DFT results

Within r²SCANh, fcc platinum is found to have a net magnetic moment of 0.53 μB/atom.
Within rVV10, BaH2 (Pnma) is found to have a lattice constant a of 6.791 Å, a lattice constant b of 4.134 Å and a lattice constant c of 7.853 Å. As measured, BaH2 (Pnma) has a = 6.81, b = 4.168, c = 7.87 Å (powder X-ray diffraction, on the paper's own axes).
chalcopyrite CuGaTe2 (I-42d) was studied in PBEsol, where its bulk modulus equals 56 GPa. Experiment gives it a bulk modulus of 44 GPa (chalcopyrite).
orthoferrite samarium ferrite (Pnma) was studied in rVV10 (remark: in its own antiferromagnetic order; 4f moments left out), where its net magnetic moment equals 0.00 μB/atom. When it is measured, the saturation moment per atom is 0.0082 μB (orthoferrite, in a saturating field, weak ferromagnetic moment of canted antiferromagnet).